Simulation summary

crystal; space group; system; theory; remark; calculated energy gap [eV]; observed
Ge2S2SeTe; P3m1; on the lattice of Sn2S2SeTe; rMS-RPBEl; -; 0.00; -
rhombohedral RbFeO3 (rubidium iron oxide); R-3m, rhombohedral; -; r2SCAN meta-GGA; -; 0.00; -
orthorhombic Ce-Cu-Al compound CeCuAl3; Fmm2, orthorhombic; -; HISS; -; 0.00; CeCuAl3 (tetragonal BaNiSn3 type, I4mm): band gap = 0 eV (metallic, no gap)
orthorhombic ordered In0.5Al0.5BP2; Pmm2, orthorhombic; -; BLYP; -; 0.62; -
trigonal Hf2NbSe2Te4; P3m1, trigonal; +1% uniaxial strain along [11-20]; rVV10; -; 0.00; -
ZnTe; F-43m; +0.75% biaxial strain in the (111) plane; HSE06 hybrid DFT; -; 2.13; unstrained ZnTe (sphalerite, F-43m): band gap = 2.25 eV (at Γ)
Sc2GaAlN4; P4mm; -; DFT-LDA; doubtful: the gap is so narrow that the bands may be crossed or inverted; 0.12; -
trigonal ordered Cd0.25Zn0.75Se0.75Te0.25; P3m1, trigonal; on the lattice of MgZn3Se3Te; mBJ; -; 1.77; -